First-principles data

Ag<sub>2</sub>CaSn in Pmmn by HSE => density of states within about 0.2 eV of the Fermi energy 0.154 states/eV per atom
CaP<sub>2</sub>Pd<sub>4</sub> in P4<sub>2</sub>/mnm, point defect Sc<sub>Ca</sub>, substituted fraction x = 1/4 by HSE (remark: doubtful: it relaxed to a cell whose proportions differ from the given one's by over 8%) => substitutional energy -0.29 eV
P<sub>3</sub>Y<sub>2</sub>Zr(1 0 0) surface in I4/mmm, slab thickness = 9.7 Å by DFT-LDA => E<sub>vac</sub> − E<sub>F</sub> 3.93 eV
PtSi<sub>2</sub>V<sub>2</sub> in P4/mbm, point defect Cr<sub>V</sub>, substituted fraction x = 1/12 by rMS-RPBEl (remark: doubtful) => density of states within about 0.4 eV of the Fermi energy 0.623 states/eV per atom, spin polarization around the Fermi energy 2.44 %, total spin moment per cell 1.825 μB, largest atomic spin magnetic moment 2.624 μB
BrHIY in R3m by HSE06+D3(BJ) => theoretical maximum bandgap in the neighbourhood of the Fermi energy 4.046 eV, theoretical HOMO-LUMO gap 4.046 eV
AlAs<sub>3</sub>Ga<sub>5</sub>N<sub>3</sub> in P31m by HSE => density of states within about 0.4 eV of the Fermi energy 0.079 states/eV per atom
Ca<sub>3</sub>GaN in Pm-3m, point defect V<sub>N</sub><sup>0</sup>, vs. pure elements, 35 atoms/cell by r²SCAN => defect formation enthalpy ΔH<sub>f</sub> 1.84 eV
CeN<sub>2</sub>Sr in R-3m, point defect V<sub>Sr</sub><sup>0</sup>, vs. pure elements, 28 atoms/cell by PET-OMat-S (machine-learned potential) => defect formation enthalpy ΔH<sub>f</sub> 4.09 eV
AlAs<sub>3</sub>Ga<sub>4</sub>N<sub>2</sub> in R3m by PET-OMAD-S (machine-learned potential) => elastic stiffness c44 38.07 GPa, VRH Poisson's ratio 0.315, Vickers hardness predicted by an empirical model 5.823 GPa, longitudinal wave speed c<sub>L</sub> in a polycrystal 5.202 km s⁻¹, v<sub>t</sub> (polycrystal) 2.705 km s⁻¹, elastic-constant Debye temperature T<sub>D</sub> 346.5 K
Al<sub>3</sub>Cu<sub>4</sub>W, (110) slab, approx. thickness 8 Å, Ir instead of the outermost Al by HSE => E<sub>vac</sub> − E<sub>F</sub> 4.73 eV
In3Al2Sb5 in I-4m2, neutral In vacancy (site 1 of 2), 30-atom cell, from the pure elements by r2SCAN+rVV10 (remark: doubtful: it includes the strain energy of another functional's geometry) => defect formation enthalpy ΔH<sub>f</sub> 2.86 eV
delta′-dititanium nitride in I4<sub>1</sub>/amd by DFT-LDA => density of states within about 0.4 eV of the Fermi energy 0.487 states/eV per atom
In4N3P in P3m1, Sn substituting for In (site 2 of 4), 1 in 16 by r²SCAN => lattice parameter a 3.694 angstrom, c 12.08 angstrom, mean distance between the dopant and its 3 nearest neighbours 2.159 angstrom, ΔV<sub>atom</sub>/V<sub>atom</sub> 0.280 %
AgSe<sub>4</sub>Sr<sub>2</sub>Y in P2/m, point defect Se<sub>i</sub><sup>0</sup>, 32-atom simulation cell by r²SCAN => largest displacement of a host atom 1.962 angstrom
K<sub>2</sub>PtTe<sub>2</sub> in C2/m, point defect P<sub>Te</sub>, substituted fraction x = 1/14 by GGA-PBEsol => substitutional energy 1.13 eV
CrNb<sub>3</sub> in Fm-3m, point defect V<sub>Nb</sub><sup>0</sup> (next to 4 Cr and 4 Nb), Nb-rich environment, 32 atoms per supercell by TM => defect formation enthalpy ΔH<sub>f</sub> 3.27 eV
C<sub>3</sub>N<sub>4</sub>OZr<sub>8</sub> in R-3m by r2SCAN+D3(BJ)-ATM => density of states within about 0.4 eV of the Fermi energy 0.259 states/eV per atom
PdNi2B in Cmcm, (010) surface, 8.3 Å film by HSE03 (remark: doubtful: it includes the strain energy of another functional's geometry) => surface energy per unit area 1.72 J/m^2
Cu<sub>5</sub>In<sub>2</sub>Ni in P4/mmm, point defect V<sub>In</sub><sup>0</sup> (next to 12 Cu), 32-atom simulation cell by HSE => density of states within about 0.4 eV of the Fermi energy 0.288 states/eV per atom
Al<sub>4</sub>InN<sub>6</sub>Y in Cm, point defect Ge<sub>Al</sub> (site 1 of 2), substituted fraction x = 1/12 by DFT-LDA (remark: doubtful: it includes the strain energy of another functional's geometry) => substitutional energy 3.70 eV
Al<sub>2</sub>As<sub>3</sub>Ga<sub>8</sub>N<sub>4</sub>P<sub>3</sub> in Pm by SevenNet-l3i5 (machine-learned potential) => Hill shear modulus 31.82 GPa, Young's modulus E in the Hill approximation 85.14 GPa, ω<sub>max</sub>(Γ) of the simulation cell 606.7 cm⁻¹, Ga<sub>4</sub>AlN<sub>2</sub>P<sub>3</sub>–Ga<sub>4</sub>AlN<sub>2</sub>As<sub>3</sub> mixing energy (R3m endmembers as reference) -0.928 meV/atom, VRH Poisson's ratio 0.338, Vickers hardness predicted by an empirical model 4.804 GPa
RuNi2Cu in R3m, (11-20) surface, 7.7 Å film by r2SCAN+rVV10 (remark: doubtful) => net spin moment 0.64 μB/atom
TiV3O8 in Pm, neutral O vacancy (site 4 of 8), 24-atom cell, from the pure elements by GGA-PBEsol => defect formation enthalpy ΔH<sub>f</sub> 4.67 eV
mercury chromium selenide in I4<sub>1</sub>/amd by HSE => density of states within about 0.4 eV of the Fermi energy 0.018 states/eV per atom, largest atomic spin magnetic moment 3.161 μB [expt.: HgCr2Se4 (Fd-3m): ordered moment = 3 μB (for Cr, 2 K, saturation magnetization per Cr ion)]